Simulation summary

* Li10N3Br [P-6m2], +1% biaxial strain in the (0001) plane: hybrid DFT (HSE06) cell parameter a 7.407 angstrom, lattice parameter c 3.834 angstrom, volumetric mass density 1.744 g/cm3, average nearest-neighbor distance 2.039 angstrom, shortest Br–X distance (X in the first shell) 2.894 angstrom, maximum distance from Br to its first-shell neighbors 2.894 angstrom [experiment: unstrained Li10N3Br (P-6m2): a = 7.416, c = 3.865 Å (powder X-ray diffraction)]
* CsAuF6 (cesium gold fluoride) [R-3]: DFT (r2SCAN) cell parameter a 7.866 angstrom, lattice parameter c 7.973 angstrom, volumetric mass density 5.176 g/cm3, average nearest-neighbor distance 2.060 angstrom, shortest F–X distance (X in the first shell) 1.911 angstrom, maximum distance from F to its first-shell neighbors 1.911 angstrom [experiment: a = 7.81 Å (powder XRD)]
* ordered Sn0.5Ge0.5Se0.5Te0.5 [P4mm], at p = 4.5 GPa: DFT-PBEsol cell parameter a 4.091 angstrom, lattice parameter c 5.949 angstrom, volumetric mass density 6.637 g/cm3, average nearest-neighbor distance 2.742 angstrom, shortest Ge–X distance (X in the first shell) 2.583 angstrom, maximum distance from Ge to its first-shell neighbors 2.583 angstrom
* 27R-SiC, (0001) plane strained biaxially by +1.6%: DFT (r2SCAN) cell parameter a 3.127 angstrom, lattice parameter c 67.81 angstrom, volumetric mass density 3.130 g/cm3, average nearest-neighbor distance 1.894 angstrom, shortest Si–X distance (X in the first shell) 1.891 angstrom, maximum distance from Si to its first-shell neighbors 1.910 angstrom [experiment: unstrained SiC (27R, R3m): a = 3.073, c = 67.86 Å, density = 3.21 g/cm³]
* LuO3 (lutetium oxide) [Cmcm], (001) plane strained biaxially by +1%: DFT (r2SCAN) cell parameter a 3.896 angstrom, lattice constant b 13.11 angstrom, lattice parameter c 3.565 angstrom, volumetric mass density 8.134 g/cm3, average nearest-neighbor distance 1.756 angstrom, shortest Lu–X distance (X in the first shell) 2.185 angstrom
* KLaTi2O6 (potassium lanthanum titanium oxide) [P4/mmm]: hybrid DFT (HSE06) cell parameter a 3.892 angstrom, lattice parameter c 7.806 angstrom, volumetric mass density 5.192 g/cm3, average nearest-neighbor distance 2.093 angstrom
* Cs3Cl2I [P-3m1]: hybrid DFT (HSE06) cell parameter a 5.137 angstrom, lattice parameter c 12.71 angstrom, volumetric mass density 3.411 g/cm3, average nearest-neighbor distance 3.602 angstrom
* Co4N [Pm-3m]: DFT (r2SCAN) cell parameter a 3.704 angstrom, volumetric mass density 8.159 g/cm3, average nearest-neighbor distance 2.006 angstrom, shortest Co–X distance (X in the first shell) 1.852 angstrom, maximum distance from Co to its first-shell neighbors 2.619 angstrom [experiment: a = 3.738 Å]
* cubic CaSiO3 perovskite [Pm-3m]: DFT (r2SCAN) cell parameter a 3.571 angstrom, volumetric mass density 4.236 g/cm3, average nearest-neighbor distance 1.933 angstrom, average distance from Si to its 6 nearest neighbors 1.785 angstrom [experiment: density = 4.23 g/cm³ (perovskite, 298 K)]
* Na2ZnSiTe4 [I-4]: DFT (r2SCAN) cell parameter a 7.160 angstrom, lattice parameter c 10.26 angstrom, volumetric mass density 4.105 g/cm3, average nearest-neighbor distance 2.691 angstrom, average distance from Na to its 4 nearest neighbors 3.141 angstrom
* ZnIn4N4S [R3m], (0001) plane strained biaxially by +2%: DFT (r2SCAN) cell parameter a 3.648 angstrom, lattice parameter c 43.58 angstrom, volumetric mass density 6.080 g/cm3, average nearest-neighbor distance 2.160 angstrom, shortest N–X distance (X in the first shell) 1.955 angstrom, maximum distance from N to its first-shell neighbors 2.197 angstrom
* Sb4O2S2TeSe [Cm], +2% uniaxial strain along [010]: r2SCAN+D3(BJ) cell parameter a 11.50 angstrom, lattice constant b 4.183 angstrom, lattice parameter c 10.31 angstrom, volumetric mass density 5.428 g/cm3, average nearest-neighbor distance 2.320 angstrom, shortest S–X distance (X in the first shell) 2.423 angstrom
* CBiO3 [R-3m]: HSE06+D3 cell parameter a 5.049 angstrom, lattice parameter c 18.82 angstrom, volumetric mass density 6.450 g/cm3, average nearest-neighbor distance 1.530 angstrom
* TiCoSi (titanium cobalt silicide) [P4/nmm]: DFT (r2SCAN) cell parameter a 3.603 angstrom, lattice parameter c 6.069 angstrom, volumetric mass density 5.686 g/cm3, average nearest-neighbor distance 2.397 angstrom, average distance from Ti to its 9 nearest neighbors 2.649 angstrom
* InBiO4 (indium bismuth oxide) [Cmmm], (001) plane strained biaxially by +0.75%: DFT (r2SCAN) cell parameter a 6.846 angstrom, lattice constant b 7.105 angstrom, lattice parameter c 3.328 angstrom, volumetric mass density 7.956 g/cm3, average nearest-neighbor distance 2.108 angstrom, shortest O–X distance (X in the first shell) 2.071 angstrom
* MnFeB2 (manganese iron boride) [Amm2]: DFT (r2SCAN) cell parameter a 2.928 angstrom, lattice constant b 2.962 angstrom, lattice parameter c 7.657 angstrom, volumetric mass density 6.621 g/cm3, average nearest-neighbor distance 1.977 angstrom